Calculated properties

IrNi$_3$Cu$_3$Al (R3m, #160) was studied in r²SCAN, where its average volume per atom equals 12 Å³/atom.
PtNi$_7$ (P-6m2, #187) (+2.4% isotropic strain within the (0001) plane) was studied in MEAM (force field), where its average volume per atom equals 12 Å³/atom.
zinc metasilicate ilmenite (+2% isotropic strain within the (10-10) plane) was studied in PBEsol+D3, where its hole effective mass (harmonic mean over directions) equals 1.557 m_e.
Au5Ag (P-62m) was studied in LDA (VWN), where its density of states within about 0.2 eV of the Fermi energy equals 0.298 states/eV per atom.
ordered Sr$_2$PCl$_{0.5}$I$_{0.5}$ (R-3m, #166) was studied in LDA (VWN), where its calculated bandgap equals 1.4 eV.
Pd$_2$FeCo (Imm2, #44) was studied in SOGGA, where its magnetic moment per atom equals 1.3 Bohr magnetons per atom.
Nb5Mn4Ru (P4/mmm) (+2% biaxial strain in the (001) plane) was studied in r²SCAN, where its ε$_⊥$ (normal to the (001) plane) equals -1.217 %.
Within PBEsol, Hf$_2$V$_3$Rh (R-3m, #166) (+1% isotropic strain within the (0001) plane) is found to have an average volume per atom of 16 Å³/atom.
demicheleite-(Br) (bismuth sulfide bromide) was studied in r²SCAN+D3(BJ), where its average electron effective mass equals 0.43 m_e.
Within PBEsol+DMFT, Co$_3$Pd$_2$ (P4/mmm, #123) (keeping the Co$_3$Ni$_2$ lattice) is found to have a largest long-lived d-shell local moment in the paramagnetic state of 1.177 μB, a largest unscreened (instantaneous) d-shell local moment of 1.712 μB and a quasiparticle mass renormalisation of 2.485.
Within PBEsol, RuGe (P6/mmm) (on the lattice of FeGe) is found to have a largest on-site spin moment of 0.000 μB.
TaPt6Pb (Amm2) (+0.5% biaxial strain in the (100) plane) was studied in PET-MAD-S 1.6 (machine-learned potential), where its average volume per atom equals 17 Å³/atom.
Within HSE06, Sr$_4$NbSb$_3$O$_{14}$ (Cm, #8) (-1% isotropic strain within the (001) plane) is found to have a calculated bandgap of 2.5 eV.
Within SevenNet-0+D3(BJ) (machine-learned potential), ordered In$_{0.5}$Ga$_{0.5}$BAs$_2$ (P1, #1) (+0.75% isotropic strain within the (001) plane) is found to have an average volume per atom of 18 Å³/atom.
Within vdW-DF3-opt2, Al$_6$Si$_5$ (R-3c, #167) is found to have a hole effective mass (harmonic mean over directions) of 0.356 m_e.
Within LDA, TaV2MoO6 (R3) (+1.6% biaxial strain in the (0001) plane) is found to have a density of states within about 0.2 eV of the Fermi energy of 0.645 states/eV per atom, a spin polarisation in the vicinity of the Fermi level of 76.29 % and a largest on-site spin moment of 1.540 μB.
stannite-type Cu$_2$HgSiTe$_4$ (under uniaxial strain of -1% in the [100] direction) was studied in PET-MAD-S 1.6 (machine-learned potential), where its average volume per atom equals 28 Å³/atom.
Within HSE06+D3(BJ), NbS2 (Pa-3) is found to have an average volume per atom of 18 Å³/atom.
Within HLE16, Cd4Zn2S3Te3 (Cm) (+1% biaxial strain in the (001) plane) is found to have a calculated minimum direct band gap of 1.255 eV.
Ag2CuIn (P3m1) (at 4 GPa) was studied in r²SCAN, where its a-axis lattice constant equals 2.939 Å, its c equals 8.976 Å, its volumetric mass density equals 9.750 g/cm^3, its mean NN distance equals 2.734 Å, its shortest center-to-vertex distance in the In coordination polyhedron equals 2.744 Å and its distance from indium to the furthest atom in its first coordination sphere equals 2.983 Å.
W2Fe6SiGe3 (I4mm) (+2.4% biaxial strain in the (001) plane) was studied in MVS, where its density of states within about 0.4 eV of the Fermi energy equals 0.689 states/eV per atom.
Within SOGGA, Hf6PbAs2 (P3) (on the lattice of Hf6GeAs2) is found to have a density of states within about 0.4 eV of the Fermi energy of 0.465 states/eV per atom.
Al$_3$Ga$_4$N$_4$P$_3$ (Imm2, #44) (+4.5% [010] uniaxial strain, lateral dimensions fixed) was studied in BEEF-vdW, where its density of states within about 0.4 eV of the Fermi energy equals 0.043 states/eV per atom.
Pd4Ag5 (Immm) (+3% biaxial strain in the (100) plane) was studied in HSE06 (remark: doubtful), where its ΔE vs. the undeformed cell equals 15.87 meV per atom.
ordered Li$_{0.5}$Na$_{0.5}$TaO$_3$ (Amm2, #38) was studied in r²SCAN+rVV10, where its hole effective mass (harmonic mean over directions) equals 1.610 m_e.
Within r²SCAN, LuNbN2 (P63/mmc) is found to have an average electron effective mass of 0.33 m_e.
Within PBEsol, ordered In$_{0.125}$Al$_{0.875}$As$_{0.875}$Sb$_{0.125}$ (Cm, #8) (remark: doubtful) is found to have a hole effective mass (harmonic mean over directions) of 0.229 m_e.
Y6As2SbBi3 (C2/m) (-4.5% uniaxial strain along [100]) was studied in MS1, where its density of states within about 0.4 eV of the Fermi energy equals 0.151 states/eV per atom.
In$_4$N$_2$PAs (Aem2, #39) was studied in r²SCAN, where its ΔE$_f$ equals -0.1 eV per atom.
InGa4P2Sb3 (Imm2) was studied in PET-MAD-S 1.6 (machine-learned potential) (remark: without LO-TO splitting), where its maximum zone-center phonon frequency (no LO-TO splitting) equals 344 cm^-1.
In the lab, unstrained WO3 (P21/c) shows a smallest direct gap of 3.5 eV (direct optical gap, photoelectrochemical). Within HSE06, WO3 (Pbcn) (-2% biaxial strain in the (001) plane) is found to have a calculated minimum direct band gap of 2.748 eV and a hole effective mass (harmonic mean over directions) of 1.558 m_e.
Experiment gives C5FeO5 (C2/c) a volume of 16.01 Å³/atom (diffraction). C5FeO5 (C2/c) was studied in rVV10, where its average volume per atom equals 15 Å³/atom.